{"compound": "cubic IrPdCuGa", "space_group": "F-43m, No. 216", "system": "(001) in-plane biaxial strain of -2%", "method": "r²SCAN", "volume [Å³/atom]": 13}
{"compound": "cubic IrSn₂", "space_group": "Fm-3m, No. 225", "method": "r2SCAN+SOC", "volume [Å³/atom]": 22, "experiment": "volume = 21.22 Å³/atom (diffraction)"}
{"compound": "Ga2SiTe", "space_group": "I-42d", "method": "r2SCAN-L", "volume [Å³/atom]": 26}
{"compound": "CaNbO3", "space_group": "I4/mcm", "method": "HISS", "volume [Å³/atom]": 12}
{"compound": "hexagonal SrHgSi", "space_group": "P6₃/mmc, No. 194", "method": "SCAN", "volume [Å³/atom]": 26}
{"compound": "rhombohedral CaAgSeCl", "space_group": "R-3m, No. 166", "system": "(0001) in-plane biaxial strain of -1.5%", "method": "MACE-MPA-0+D3(BJ) (machine-learned potential)", "volume [Å³/atom]": 24}
{"compound": "tetragonal GeSiC₂", "space_group": "P-4m2, No. 115", "method": "PBEsol+D3(BJ)", "volume [Å³/atom]": 11}
{"compound": "tetragonal K₂Na₂SeTe", "space_group": "P4mm, No. 99", "method": "LAK", "volume [Å³/atom]": 32}
{"compound": "In3AlBi4", "space_group": "P-4m2", "method": "PET-OMat-S (machine-learned potential)", "volume [Å³/atom]": 39}
{"compound": "tetragonal Pb₂GaNbO₆", "space_group": "I4/m, No. 87", "method": "HSE06", "volume [Å³/atom]": 12}
{"compound": "trigonal GaAl₂PAs₂", "space_group": "P3m1, No. 156", "method": "ωB97X", "volume [Å³/atom]": 22}
{"compound": "hexagonal Ti₂V₃CN₄", "space_group": "P-6m2, No. 187", "method": "rev-vdW-DF2", "volume [Å³/atom]": 9}
{"compound": "BaBe2As2", "space_group": "I4/mmm", "method": "PBEsol", "volume [Å³/atom]": 19}
{"compound": "triclinic MgGa₂Se₃Te", "space_group": "P1, No. 1", "system": "+0.75% uniaxial deformation along [010]", "method": "PBEsol", "volume [Å³/atom]": 27}
{"compound": "rhombohedral Al₂B₃N₅", "space_group": "R3m, No. 160", "system": "(0001) in-plane biaxial strain of -1.5%", "method": "PET-MAD-S 1.6 (machine-learned potential)", "volume [Å³/atom]": 7}
{"compound": "Ti2MoAl", "space_group": "Ama2", "method": "PET-MAD-S 1.6 (machine-learned potential)", "volume [Å³/atom]": 16}
{"compound": "monoclinic Cu₂GeS₂Te", "space_group": "Cm, No. 8", "method": "PBE0-1/3+SOC", "volume [Å³/atom]": 21}
{"compound": "tetragonal hafnia", "space_group": "P4₂/nmc, No. 137", "system": "at p = 7.5 GPa", "method": "r²SCAN", "volume [Å³/atom]": 11, "experiment": "HfO2 (P21/c) at ambient pressure: volume = 11.53 Å³/atom (diffraction)"}
{"compound": "cubic ScNi₄Au", "space_group": "F-43m, No. 216", "system": "+2.4% uniaxial deformation along [111]", "method": "PET-MAD-S 1.6 (machine-learned potential)", "volume [Å³/atom]": 13}
{"compound": "orthorhombic NiInSn", "space_group": "Ima2, No. 46", "method": "LDA", "volume [Å³/atom]": 18}
{"compound": "trigonal RbAgPbF₆", "space_group": "P312, No. 149", "method": "r2SCAN+SOC", "volume [Å³/atom]": 21}
{"compound": "1T-palladium diselenide", "space_group": "P-3m1, No. 164", "system": "at p = 20 GPa", "method": "HSE06", "volume [Å³/atom]": 17, "experiment": "PdSe2 (Pbca) at ambient pressure: volume = 21.20 Å³/atom (diffraction)"}
{"compound": "rhombohedral MgZn₃O₄", "space_group": "R-3m, No. 166", "system": "at p = 8 GPa", "method": "rigid-ion Morse (force field)", "volume [Å³/atom]": 9}
{"compound": "tetragonal ScAgTe₂", "space_group": "P-42₁m, No. 113", "method": "TM", "volume [Å³/atom]": 26}